## 6R-I2Pb, 2D sheet, 1 ML
PBE+D3(BJ) results
mean nearest-neighbour (NN) spacing: 3.244 Å
geometric thickness (center to center of the outermost atoms): 3.812 Å
unit-cell edge length a: 4.546 Å

## Ge3Si2Sn [No. 156], neutral antisite silicon on the tin sublattice (Si(Sn)) (site 1 of 2), 36-atom host supercell
DFT-PBE results
mean radial shift ⟨Δr⟩ of the defect's first neighbours (negative if inward): -0.180 Å
largest displacement magnitude among host-lattice atoms: 0.201 Å

## Br6MgSn2 [No. 162], neutral antisite magnesium on the tin sublattice (Mg(Sn)), vs. pure elements, 27 atoms/cell
SevenNet-l3i5+D3(BJ) (machine-learned potential) results
defect formation energy: -1.90 eV

## Pb3Hf2TiO9 [Cm]
WC results
remark: doubtful: it includes the strain energy of another functional's geometry
formation energy per atom: -2.49 eV per atom

## Co2GeSi [No. 4]
DFT-r2SCAN results
remark: doubtful: it includes the strain energy of another functional's geometry
formation energy per atom: -0.26 eV per atom

## Br2CdI2Mg [No. 25], bromine-site tellurium (Te(Br)) (next to 2 Cd), 12.5% Te substitution
PBE+D3(BJ) results
net spin magnetic moment per cell: 1.003 μ_B
highest spin magnetic moment among all atomic sites: 0.423 μ_B

## Cl4CsRb3 [No. 221]
DFT-PBEsol results
density: 2.996 g/cm3
mean nearest-neighbour (NN) spacing: 3.326 Å
unit-cell edge length a: 6.652 Å
Cs–neighbour distance averaged over the 6 closest atoms: 3.326 Å
Rb–neighbour distance averaged over the 6 closest atoms: 3.326 Å

## ZnHf2N3I [P4/mmm]
DFT-PBEsol results
computed bandgap: 0.00 eV

## FePtSi2 [No. 4], (001) face, 4.7 Å thick
WC results
remark: doubtful: the gap is so narrow that the bands may be crossed or inverted
computed minimum direct band gap: 0.267 eV

## GaAlO3 [R3m], sheet, 3 layers
HSE06+D3(BJ) results
remark: doubtful
vacuum work function: 9.42 eV

## laitakarite (Bi4Se3) [R-3m], Br substituting for Se (6-fold site), under +0.8% of biaxial strain in the (0001) plane, 1 in 12
DFT (LDA) results
computed E_gap (HOMO-LUMO): 0.000 eV

## Mg3O4Zn [No. 215]
PET-MAD-S 1.6 (machine-learned potential) results
maximum phonon frequency at Γ (simulation cell): 552.7 1/cm
mixing enthalpy with respect to F-43m ZnO and F-43m MgO: -5.560 meV/atom

## As2CrMn [No. 26], (010) face, 6.1 Å thick
DFT-PBEsol results
vacuum work function: 3.91 eV

## AsB [No. 187]
DFT (LDA) results
computed bandgap: 0.47 eV
expt.: AsB (zincblende, F-43m): band gap 1.83 eV (single crystal, UV-Vis transmission)

## Cd2SSe2Zn [No. 119]
r²SCAN+D3(BJ) results
formation energy per atom: -0.79 eV per atom

## NbO4W [No. 65]
DFT (LDA) results
unit-cell edge length a: 6.939 Å
lattice parameter b: 6.994 Å
c-axis length: 2.748 Å

## H6Na3O7V [No. 146], neutral sodium vacancy (Vac(Na)), vs. pure elements, 34 atoms/cell
DFT-PBE results
defect formation energy: 4.37 eV

## AgCuInSn [No. 31], (100) face, 6.2 Å thick
DFT-PBEsol results
remark: doubtful
DOS within ~0.2 eV of E_F: 0.444 states/eV per atom

## Ge3N8Zr3 [No. 166]
PET-MAD-S 1.6 (machine-learned potential) results
Hill-averaged shear modulus G_H: 79.60 GPa
E_VRH: 212.2 GPa
elastic constant C11: 323.6 GPa
elastic constant C12: 161.3 GPa
elastic constant C13: 135.4 GPa
elastic constant C33: 393.8 GPa

## NbO8ScTaY [No. 3]
DFT-HSE06 results
remark: doubtful: it includes the strain energy of another functional's geometry
mixing enthalpy with respect to P2 YScTa2O8 and P2 YScNb2O8: -1.347 meV/atom

## BiBr3Cl9Cs4Nb [No. 8]
DFT-PBE results
density: 3.319 g/cm3
mean nearest-neighbour (NN) spacing: 2.799 Å
unit-cell edge length a: 13.58 Å
lattice parameter b: 7.841 Å
c-axis length: 13.83 Å
β angle of the conventional unit cell: 108.9 deg

## rock salt ClCs, (001) face, 3.4 Å thick
PBEsol+D3(BJ) results
conduction band minimum below the vacuum level: 1.14 eV

## Y2Hf2O7 [C2/m], (010) surface, 4.7 Å film
DFT (LDA) results
conduction band minimum below the vacuum level: 1.85 eV

## CoNi3Si8 [Cmmm], Ge substituting for Si (next to 2 Co, 2 Ni and 6 Si), 12.5% Ge
DFT-PBEsol results
DOS within ~0.4 eV of E_F: 0.219 states/eV per atom